GGA-PBEsol predicts that HgGa$_{2}$Te$_{2}$Se$_{2}$ (P1) has a harmonic average of the effective mass of holes over crystal directions of 0.174 mₑ, a shear modulus (VRH average) of 18.26 GPa, an E$_{Hill}$ of 46.15 GPa, a Voigt-Reuss-Hill Poisson ratio ν$_{VRH}$ of 0.264 and a speed of sound (longitudinal, polycrystalline) of 3.011 km/s. r2SCAN+D4 predicts that K$_{2}$UO$_{4}$ (Cmmm) (remark: doubtful: it includes the strain energy of another functional's geometry) has a ΔE$_{f}$ of -2.79 eV atom⁻¹. Experiment gives K2UO4 (I4/mmm) a formation enthalpy of -1921 kJ/mol (298.15 K, National Bureau of Standards evaluation of thermochemical measurements). HISS gives Mn$_{3}$Si (Pm$\bar{3}$n) a spin polarisation of the electronic states near the Fermi level of 30.42 % and a maximum atom-resolved spin moment of 4.208 μB. When Mn3Si (DO3, Fm-3m) is measured, the ordered moment is 0.19 μB (for Mn, A,C site). GGA-PBEsol predicts that Zr$_{3}$NbAl$_{2}$C$_{2}$ (P3m1) (cell parameters taken from Zr$_{3}$NbIn$_{2}$C$_{2}$) has a density of states within about 0.2 eV of the Fermi energy of 0.384 states/eV per atom, a shear modulus (VRH average) of 85.76 GPa, an E$_{Hill}$ of 203.0 GPa, a c$_{11}$ of 229.2 GPa, a c$_{12}$ of 40.69 GPa and a c$_{13}$ of 58.74 GPa. GGA-PBEsol predicts that LiGeBiTe3 (P3m1) has a calculated minimum direct band gap of 0.925 eV. r2SCAN meta-GGA predicts that Ta$_{3}$Co$_{5}$ (Cmmm) has a calculated E$_{gap}$ of 0.00 eV. r2SCAN+SOC predicts that Mg$_{2}$InN (R$\bar{3}$m) has a V/N of 16.9 Å3/atom. HSE12 predicts that CClF$_{3}$ (Cmc2$_{1}$) (at a pressure of 2 GPa) has a calculated E$_{gap}$ of 9.31 eV. r2SCAN+D3(BJ) gives La$_{2}$PbI$_{2}$ (R$\bar{3}$m) (+1% (001) biaxial strain, out-of-plane dimension fixed) an absorption edge at α = 10 μm⁻¹ of 0.826 eV, a reflectivity at 589 nm of 24.63 %, a refractive index at 589 nm of 2.591, an extinction coefficient κ (λ = 589 nm) of 0.925, a refractive index at 193 nm of 1.558 and an extinction coefficient κ (λ = 193 nm) of 1.748. MVS predicts that TiSn$_{3}$S$_{7}$Se (R3m) (uniaxial [0001] strain of +2%) has a calculated E$_{gap}$ of 1.04 eV. r2SCAN+rVV10 predicts that Sc$_{3}$Pd$_{2}$Ag (P4/mmm) has a calculated E$_{gap}$ of 0.00 eV. r2SCAN meta-GGA gives ordered Mg$_{0.25}$Cd$_{0.75}$S$_{0.25}$Se$_{0.75}$ (P3m1) (-4.5% (0001) biaxial strain, out-of-plane dimension fixed) a harmonic average of the effective mass of holes over crystal directions of 0.380 mₑ, an E$_{strain}$ of 47.09 meV per atom and an average in-plane stress (σ$_{xx}$ + σ$_{yy}$)/2 (tensile > 0) of -6.460 GPa. HSE06 hybrid DFT predicts that tetragonal TiRh (+3% uniaxial deformation along [001], cell otherwise fixed) (remark: doubtful: the average over energy may be far from the value at the Fermi level itself, and can even change the other way) has a density of states within about 0.2 eV of the Fermi energy of 0.731 states/eV per atom. r2SCAN meta-GGA predicts that WMoCo (P3m1) has a lattice parameter a of 2.709 Å, a unit-cell edge length c of 6.857 Å, a density ρ of 12.91 g cm⁻³ and a mean distance to the closest neighbouring atom of 2.687 Å. HSE06 hybrid DFT predicts that zircon ScVO$_{4}$ has a lattice parameter a of 6.787 Å, a unit-cell edge length c of 6.109 Å, a density ρ of 3.774 g cm⁻³ and a mean distance to the closest neighbouring atom of 1.768 Å. In experiments on it, a = 6.775, c = 6.136 Å (zircon) and the density is 3600 kg/m³, or 3.6 g/cm³. r2SCAN+D3(BJ) predicts that Hf$_{3}$S$_{4}$Te$_{2}$ (C2/m) has a density of states within about 0.2 eV of the Fermi energy of 0.102 states/eV per atom.